Simulation summary

monoclinic BrI₂Lu in C2/m; r2SCAN+rVV10; energy of formation -1.70 eV per atom
NaLiS in P63/mmc; a fit to the RPA's screening (on r2SCAN's bands); inverse range of the screening 1.18 Å⁻¹
PtB in P4/nmm; DFT (r2SCAN); volume 11.7 Å³ per atom [measured: PtB (P63/mmc): volume 9.91 Å³/atom (diffraction)]
CsGeSiH in P3m1; hybrid DFT (HSE06); calculated least direct gap 1.92 eV
cubic C₂N₂Zn in P4̄3m; hybrid DFT (HSE06); calculated least direct gap 7.86 eV
Pd2Sn in Pnma; DFT (r2SCAN); energy of formation -0.52 eV per atom
Ti2Au3Cd2 in I4/mmm; r2SCAN+rVV10, from the Fermi surface; mean plasma frequency 4.63 eV
cubic InLi₃ in Fm3̄m; isotropic Eliashberg theory in r2SCAN; superconducting temperature by isotropic Eliashberg theory in r2SCAN 1.3 K
tetragonal Sb₂Ti in I4/mcm; PBEsol+Gutzwiller; mass enhancement by the Gutzwiller approximation 1.07; electronic heat capacity coefficient γ by the Gutzwiller approximation, per formula unit 1.7 mJ/(mol K²); root-mean-square local moment along one axis by the Gutzwiller approximation, on the most magnetic site 1.59 μB
orthorhombic K₂P₃ in Fmmm; DFT (r2SCAN); mean electron mass 0.66 electron masses
O3-type CrNaS₂ in R3̄m; r2SCAN, averaged at 300 K; mean hole mass 4.41 mₑ
tetragonal CsNbTe₄Zn in I4̄; hybrid DFT (HSE06); calculated band gap 1.74 eV
hexagonal Ag₃In in P6₃/mmc; DFT (r2SCAN); resistivity at 300 K 6.5 μΩ cm
B2 IK; vdW-DF3-opt2; density 3.67 g/cm³; energy above competing phases 41 meV/atom [measured: IK (Fm-3m): density 3.13 g/cm³ (theoretical density)]
monoclinic C₅H₄ in C2/m; r2SCAN+rVV10; net moment 0.00 μB per atom
cubic Ge₃La₄ in I4̄3d; DFT (r2SCAN); density 6.19 g/cm³; cohesive energy 4.88 eV/atom; states at Fermi level 0.02 per eV per atom
mullite-type Al₄Bi₂O₉; DFT (r2SCAN); volume 11.9 Å³ per atom [measured: volume 11.87 Å³/atom (diffraction)]
BaMnZnP2 in I-4m2; DFT (r2SCAN); mean electron mass 0.52 electron masses
orthorhombic B₆Fe₂Th in Immm, spin polarisation off; DFT (r2SCAN); density 8.27 g/cm³; cohesive energy 6.26 eV/atom; states at Fermi level 0.272 per eV per atom
rhombohedral CsI₂O₆Tl in R3m; r2SCAN, of the electrons alone, at long wavelengths; refractive index 1.922; birefringence 0.144
trigonal Ca₂F₂O in P3̄m1; DFT (r2SCAN); shear modulus 45 GPa; Young's modulus 116 GPa
hexagonal As₂Ne in P6₃/mmc; r2SCAN+D4, averaged at 300 K; mean hole mass 0.41 mₑ
Ni4P in P-421c; DFT (r2SCAN); spin polarisation of the current, negative for the minority spin 0.0 %; lowest plasma frequency of any direction 2.33 eV; highest plasma frequency of any direction 3.23 eV; resistivity times mean free path 12.5 10⁻¹⁶ Ω m²; resistivity times mean free path, along the best axis 10.6 10⁻¹⁶ Ω m²; resistivity times mean free path, along the worst axis 19.7 10⁻¹⁶ Ω m²
orthorhombic GeLuNiSi₂ in Cmmm; DFT (r2SCAN); volume 16.2 Å³ per atom
rhombohedral KPtSc₂Te₆ in R3̄m; rev-vdW-DF2; energy of formation -0.93 eV per atom
cubic CaPdSr₃ in Pm3̄m; r2SCAN, for the best-conducting or the mean polarisation; energy of the lowest plasmon for the best-conducting or the mean polarisation 5.52 eV
monoclinic Cl₅F₃Sr₄ in Pm; DFT (r2SCAN) (remark: without LO-TO splitting); top optical phonon 309 cm⁻¹
hexagonal AlZn in P6₃/mmc; r2SCAN, from the optical spectrum; plasma energy of the free electrons 9.15 eV
hexagonal MoSe₄Ta in P6̄m2; DFT (r2SCAN); net moment 0.13 μB per atom
orthorhombic AlSbSeZn in Pmn2₁; hybrid DFT (HSE06); energy of formation -0.55 eV per atom
KCuO2 in Cmcm; hybrid DFT (HSE06); energy of formation -0.97 eV per atom
hexagonal AsH₃MnO₆ in P6₃; DFT (r2SCAN) (remark: the magnetic order is undecided); net moment 0.00 μB per atom